CaNiPCl (I-4m2) by DFT (PBE) -> volume 20.5 Å³/atom
orthorhombic W2Se3Te (Imm2, #44), (010) biaxial strain, ε = -1.2% by PET-OMat-S+D3(BJ) (machine-learned potential) -> volume 20.9 Å³/atom
cubic Cs3LuBr6 (Fm-3m, #225), 0.5 GPa by DFT (r2SCAN) -> volume 44.1 Å³/atom
TaTi2Al6 (C222), at 5 GPa by EAM (force field) -> volume 16.7 Å³/atom
La2MnAlO6 (P4/mmm), at 4 GPa by DFT (PBE) -> volume 11.2 Å³/atom
monoclinic Hf2Ta3C5 (C2/m, #12) by DFT (PBE) -> volume 11.7 Å³/atom
tetragonal In5P3As2 (I-4m2, #119), under uniaxial strain of -1% in the [100] direction by MACE-MPA-0 (machine-learned potential) -> volume 27.7 Å³/atom
monoclinic ZnGeO2 (Cm, #8) by DFT (LDA) -> volume 11.9 Å³/atom
trigonal HgCd2S2Se (P3m1, #156), (0001) biaxial strain, ε = -0.8% by Stillinger-Weber (force field) -> volume 25.6 Å³/atom
trigonal BaMg2P2 (P-3m1, #164), (0001) biaxial strain, ε = +1.5% by PET-OMat-S+D3(BJ) (machine-learned potential) -> volume 25.0 Å³/atom
rhombohedral tetratantalum hafnium pentacarbide (R-3m, #166) by PET-OMAD-S (machine-learned potential) -> volume 11.2 Å³/atom
hexagonal Ni2AsBi (P-6m2, #187) by DFT (PBEsol) -> volume 16.4 Å³/atom
orthorhombic SnSi3O8 (Fmm2, #42), 3 GPa by rigid-ion Morse (force field) -> volume 19.8 Å³/atom
WC-type niobium mononitride by CHGNet 0.3.0 (machine-learned potential) -> volume 11.1 Å³/atom; vs measured: volume = 10.44 Å³/atom (diffraction)
rhombohedral Er3MnCo5 (R-3, #148) by DFT (PBE) -> volume 16.2 Å³/atom
zinc-blende AlP (F-43m) by DFT (PBE) -> volume 20.9 Å³/atom